First-principles data

Compound; Space group; Case; experiment; Theory; Remark; Result
PdAu; R3̄m; -0.5% biaxial strain in the (10-10) plane; -; DFT-PBEsol; -; "density of states N(E) averaged over approximately EF ± 0.2 eV 0.650 states/eV per atom; average band velocity magnitude at EF 5.131 10⁵ m/s; E_strain 0.654 meV atom⁻¹; average of the two in-plane principal stresses (tension taken as positive) -1.242 GPa"
Pt₆GeSi₂; P31m; +2.25% biaxial strain in the (0001) plane; -; DFT-PBEsol; doubtful: the cell's symmetry or starting geometry may have kept it from a lower structure; "density of states N(E) averaged over approximately EF ± 0.2 eV 0.183 states/eV per atom; E_strain 6.257 meV atom⁻¹; average of the two in-plane principal stresses (tension taken as positive) 3.369 GPa"
PtCuAl₂; P4mm; -; -; DFT-PBE; -; "density of states N(E) averaged over approximately EF ± 0.2 eV 0.255 states/eV per atom; average band velocity magnitude at EF 8.472 10⁵ m/s"
SnReS₄; P3m1; -; -; LDA (VWN); -; "density of states N(E) averaged over approximately EF ± 0.2 eV 0.532 states/eV per atom; DOS spin polarization near EF 45.21 %; highest spin moment of any atom 0.523 μ_B"
HfSi₂CGe₂; P3m1; -; -; DFT-PBE; -; density of states N(E) averaged over approximately EF ± 0.2 eV 0.398 states/eV per atom
Zn2BiBr; P3m1; -; -; PBE+D3(BJ); -; "density of states N(E) averaged over approximately EF ± 0.2 eV 0.180 states/eV per atom; average band velocity magnitude at EF 4.234 10⁵ m/s"
CoFePt₂Ni₄; Pmmm; -1.6% biaxial strain in the (001) plane; -; DFT-PBE; -; "density of states N(E) averaged over approximately EF ± 0.2 eV 1.192 states/eV per atom; DOS spin polarization near EF -64.32 %; highest spin moment of any atom 2.901 μ_B"
GdN; Fm-3m; -; GdN (Fm-3m): ordered moment = 7 μB (film, 79.4 nm, for Gd, SQUID saturation magnetisation); LDA (VWN); -; "density of states N(E) averaged over approximately EF ± 0.2 eV 0.063 states/eV per atom; DOS spin polarization near EF 62.62 %; highest spin moment of any atom 6.952 μ_B"
W2MoSi6; C2/m; -; -; DFT-PBE; doubtful; density of states N(E) averaged over approximately EF ± 0.2 eV 0.090 states/eV per atom
copper iron selenide (CuFeSe₂); R3̄m; started as R-3m; -; DFT-r2SCAN; -; "density of states N(E) averaged over approximately EF ± 0.2 eV 0.538 states/eV per atom; average band velocity magnitude at EF 4.377 10⁵ m/s; DOS spin polarization near EF -17.12 %; highest spin moment of any atom 3.061 μ_B"
AgCuAl₂; P6̄m2; +2% biaxial strain in the (10-10) plane; -; r²SCAN+rVV10; -; "density of states N(E) averaged over approximately EF ± 0.2 eV 0.227 states/eV per atom; E_strain 7.986 meV atom⁻¹; average of the two in-plane principal stresses (tension taken as positive) 4.180 GPa"
MnP-type zirconium monotelluride; -; +1% uniaxial strain along [100]; -; DFT-PBEsol; -; density of states N(E) averaged over approximately EF ± 0.2 eV 0.400 states/eV per atom
L12 MnNi₃; Pm3̄m; +2% uniaxial strain along [111]; unstrained MnNi3 (Pm-3m): ordered moment = 3.18 μB (powder, for Mn, ordered, W = 0.905, neutron diffraction); DFT-PBE; -; "density of states N(E) averaged over approximately EF ± 0.2 eV 0.999 states/eV per atom; DOS spin polarization near EF -1.81 %; highest spin moment of any atom 3.273 μ_B; E_strain 4.289 meV atom⁻¹; uniaxial stress (tension positive) 5.917 GPa"
L12 LaPb₃; -; -; -; DFT-PBE; doubtful; "density of states N(E) averaged over approximately EF ± 0.2 eV 0.643 states/eV per atom; average band velocity magnitude at EF 5.162 10⁵ m/s"
Au₄PbSnP₄; Amm2; -; -; DFT-PBE; -; density of states N(E) averaged over approximately EF ± 0.2 eV 0.342 states/eV per atom
CuZnS₂; P3m1; +3% biaxial strain in the (0001) plane, other dimensions held; -; DFT-PBE; -; "density of states N(E) averaged over approximately EF ± 0.2 eV 0.567 states/eV per atom; average band velocity magnitude at EF 3.326 10⁵ m/s; E_strain 16.73 meV atom⁻¹; average of the two in-plane principal stresses (tension taken as positive) 4.453 GPa"
GeSi₃C₃Sn; Pm; -; -; DFT-PBE; -; density of states N(E) averaged over approximately EF ± 0.2 eV 0.096 states/eV per atom
Hf2ZrTi2N5; R-3m; -; -; DFT-PBE; -; density of states N(E) averaged over approximately EF ± 0.2 eV 0.397 states/eV per atom
Cr₃Mn₃Ir₂; P6̄m2; -; -; DFT-PBEsol; -; density of states N(E) averaged over approximately EF ± 0.2 eV 1.191 states/eV per atom
WReTe₄; P6̄m2; -; -; rSCAN; -; density of states N(E) averaged over approximately EF ± 0.2 eV 0.534 states/eV per atom
Fe₇Ru; P6̄m2; at 8 GPa; -; SCAN; doubtful; density of states N(E) averaged over approximately EF ± 0.2 eV 1.014 states/eV per atom
δ′-niobium nitride; P6₃/mmc; -; -; AM05; -; density of states N(E) averaged over approximately EF ± 0.2 eV 0.205 states/eV per atom
PdHg2Zn; Pmm2; +3% biaxial strain in the (001) plane; -; DFT-PBEsol; -; "density of states N(E) averaged over approximately EF ± 0.2 eV 0.327 states/eV per atom; average of the two in-plane principal stresses (tension taken as positive) 1.828 GPa"
Mo₂O₃S₃; C2/m; at 2.5 GPa; -; DFT-PBEsol; -; density of states N(E) averaged over approximately EF ± 0.2 eV 0.331 states/eV per atom
TaSnTe₄; -; 2D form, +1% biaxial strain in its plane; -; RPBE+SOC; doubtful; density of states N(E) averaged over approximately EF ± 0.2 eV 0.305 states/eV per atom
Mn₂Ir₄HgGe; R3̄m; +3% biaxial strain in the (0001) plane; -; DFT-r2SCAN; -; "density of states N(E) averaged over approximately EF ± 0.2 eV 0.509 states/eV per atom; DOS spin polarization near EF 66.18 %; highest spin moment of any atom 3.812 μ_B; E_strain 31.14 meV atom⁻¹; average of the two in-plane principal stresses (tension taken as positive) 10.78 GPa"
body-centered cubic aluminum; -; -; -; DFT-r2SCAN; -; "density of states N(E) averaged over approximately EF ± 0.2 eV 0.389 states/eV per atom; average band velocity magnitude at EF 16.64 10⁵ m/s"
ScNbGa₄; F222; -; -; DFT-PBEsol; -; density of states N(E) averaged over approximately EF ± 0.2 eV 0.713 states/eV per atom
Mg₂Al₅; I4/mmm; +2.4% uniaxial strain along [110]; -; WC; -; density of states N(E) averaged over approximately EF ± 0.2 eV 0.387 states/eV per atom
ReSTe; P6₃mc; -; -; PBE+D3(BJ); -; "density of states N(E) averaged over approximately EF ± 0.2 eV 0.777 states/eV per atom; isotropic shear modulus μ (Hill approximation) 33.89 GPa; Young's modulus (Voigt–Reuss–Hill average) 85.15 GPa; C11 144.1 GPa; C12 27.90 GPa; C13 34.28 GPa"
γ-titanium monohydride; P4₂/mmc; -; -; DFT-r2SCAN; -; "density of states N(E) averaged over approximately EF ± 0.2 eV 0.467 states/eV per atom; average band velocity magnitude at EF 2.853 10⁵ m/s"
platinum digermanide (PtGe₂); Pnnm; -0.5% biaxial strain in the (100) plane; -; DFT-PBE; -; "density of states N(E) averaged over approximately EF ± 0.2 eV 0.355 states/eV per atom; E_strain 0.441 meV atom⁻¹; average of the two in-plane principal stresses (tension taken as positive) -0.775 GPa"